{"compound": "MgCd2HgTe4", "space_group": "#8", "method": "WC", "calculated direct gap E_g,dir [eV]": 0.757}
{"compound": "PdAgCu2", "space_group": "#123", "method": "PET-OMAD-S (machine-learned potential)", "minimum optical phonon frequency ω_min at the Γ point (imaginary modes negative) [1/cm]": 118.8}
{"compound": "elpasolite Cs2NaBiF6", "method": "PET-MAD-S 1.6 (machine-learned potential)", "mean atomic volume [Å³ per atom]": 19.1, "observed": "volume 19.40 Å³/atom (diffraction)"}
{"compound": "LiLaAg2", "space_group": "#123", "system": "under uniaxial strain of +1.6% in the [110] direction", "method": "DFT-PBEsol", "mean atomic volume [Å³ per atom]": 22.4}
{"compound": "Pb2HfSnO6", "space_group": "#107", "system": "at 2 GPa", "method": "AM05", "calculated bandgap energy [eV]": 2.41}
{"compound": "Ni3Cu3Sn2", "space_group": "#6", "system": "uniaxial [100] strain of -3%, laterally clamped", "method": "revPBE+SOC", "calculated bandgap energy [eV]": 0.00}
{"compound": "NbWS4", "system": "isolated sheet", "method": "DFT (r2SCAN)", "WF [eV]": 6.07}
{"compound": "CsGeCl3", "space_group": "R3m", "method": "DFT-PBEsol", "remark": "without LO-TO splitting", "highest phonon wavenumber at q = 0 (without LO–TO splitting) [1/cm]": 171, "observed": "highest zone-centre phonon 237 cm⁻¹ (powder, unpolarised Raman)"}
{"compound": "ordered CdSe0.75S0.25", "space_group": "#215", "method": "DFT-PBEsol", "mean atomic volume [Å³ per atom]": 27.3}
{"compound": "Li2MnCoP2", "space_group": "#115", "method": "MACE-MPA-0 (machine-learned potential)", "heat of formation [eV per atom]": -0.69}
{"compound": "SnZnTe2", "space_group": "#8", "method": "DFT-PBE", "density of states N(E) averaged over approximately E_F ± 0.2 eV [states/eV per atom]": 0.224, "⟨v_F⟩ [10⁵ m/s]": 6.921, "G_H [GPa]": 15.54, "Hill Young's modulus E_H [GPa]": 40.51, "polycrystalline Poisson's ratio ν (Hill average)": 0.304, "longitudinal sound speed in the polycrystalline material [km s⁻¹]": 3.001}
{"compound": "Pd2NiSi6", "space_group": "#71", "method": "MACE-MPA-0 (machine-learned potential)", "remark": "without LO-TO splitting", "highest phonon wavenumber at q = 0 (without LO–TO splitting) [1/cm]": 315}
{"compound": "GeSi2", "space_group": "#119", "system": "(001) plane strained biaxially by +1%", "method": "DFT (LDA)", "remark": "without LO-TO splitting", "highest phonon wavenumber at q = 0 (without LO–TO splitting) [1/cm]": 474}
{"compound": "WRe7", "space_group": "#47", "system": "under uniaxial strain of -1.5% in the [100] direction", "method": "DFT-PBEsol", "longest W bond length in the first coordination shell [Å]": 2.790, "average lateral strain [%]": 0.454}
{"compound": "In3GaSe2S2", "space_group": "P3m1", "system": "+3% biaxial strain in the (0001) plane, other dimensions held", "method": "DFT (LDA)", "remark": "doubtful: the gap is so narrow that the bands may be inverted", "electron effective mass [mₑ]": 0.28}
{"compound": "CdBe4STe4", "space_group": "#44", "method": "MACE-MPA-0+D3(BJ) (machine-learned potential)", "minimum optical phonon frequency ω_min at the Γ point (imaginary modes negative) [1/cm]": 55.54}
{"compound": "ordered Si0.5Ge0.5", "space_group": "#166", "system": "(11-20) plane strained biaxially by -1.5%", "method": "Tersoff (force field)", "mean atomic volume [Å³ per atom]": 20.8}
{"compound": "Ti2SiO6", "space_group": "C2", "method": "AM05", "remark": "doubtful", "calculated bandgap energy [eV]": 3.57}
{"compound": "InGa3Se3S", "space_group": "#156", "method": "PET-OMAD-S+D3(BJ) (machine-learned potential)", "G_H [GPa]": 21.52, "Hill Young's modulus E_H [GPa]": 54.41, "stiffness matrix element C11 [GPa]": 91.62, "stiffness matrix element C12 [GPa]": 31.24, "stiffness matrix element C13 [GPa]": 15.86, "stiffness matrix element C33 [GPa]": 53.99}
{"compound": "BiSbGa2Te6", "system": "isolated sheet", "method": "WC", "remark": "doubtful", "valence band maximum below the vacuum level [eV]": 5.01}
{"compound": "TaPtSi", "space_group": "#216", "system": "in the unit cell of TaNiSi", "method": "MS2", "calculated bandgap energy [eV]": 0.00}
{"compound": "AgSbOS", "space_group": "#156", "method": "DFT-PBEsol", "heat of formation [eV per atom]": -0.24}
{"compound": "Hf2VSnSe8", "space_group": "P-3m1", "method": "DFT (LDA)", "density of states N(E) averaged over approximately E_F ± 0.4 eV [states/eV per atom]": 0.339, "spin polarization ratio near the Fermi energy [%]": 50.89, "maximum site-projected spin moment [μ_B]": 1.180}
{"compound": "RuCuAl2", "space_group": "#38", "method": "PET-OMat-S (machine-learned potential)", "remark": "without LO-TO splitting", "highest phonon wavenumber at q = 0 (without LO–TO splitting) [1/cm]": 382}
{"compound": "SnGe3Se3Te", "space_group": "#6", "method": "PW91", "remark": "doubtful", "electron effective mass [mₑ]": 0.38}
{"compound": "Co4InAlB4", "space_group": "#65", "method": "PET-OMat-S (machine-learned potential)", "minimum optical phonon frequency ω_min at the Γ point (imaginary modes negative) [1/cm]": 103.2}
{"compound": "Sn2Si4CGe5", "space_group": "P3m1", "method": "DFT (r2SCAN)", "density of states N(E) averaged over approximately E_F ± 0.4 eV [states/eV per atom]": 0.116}
{"compound": "NaCsGeCl6", "space_group": "#216", "system": "ε_biax = +1.6% in the (110) plane, all other strains zero", "method": "DFT-PBE", "calculated bandgap energy [eV]": 1.57}
{"compound": "SrHF", "space_group": "F-43m", "system": "on the lattice of BaHF", "method": "PET-OMat-S (machine-learned potential)", "minimum optical phonon frequency ω_min at the Γ point (imaginary modes negative) [1/cm]": 98.36}
{"compound": "W2MoGe3Si3", "space_group": "I4mm", "system": "+2% biaxial strain in the (001) plane, other dimensions held", "method": "revTPSS", "ΔE vs. the undeformed cell [meV per atom]": 17.66, "average in-plane normal stress (+ tensile, − compressive) [GPa]": 9.668}
{"compound": "Nb2Ti3W3N8", "space_group": "#156", "method": "DFT-PBEsol", "mean atomic volume [Å³ per atom]": 10.0}
{"compound": "VNbO4", "space_group": "Cmmm", "system": "spins alternating (110) planes", "method": "PBE+U", "density of states N(E) averaged over approximately E_F ± 0.4 eV [states/eV per atom]": 0.342, "maximum site-projected spin moment [μ_B]": 1.652}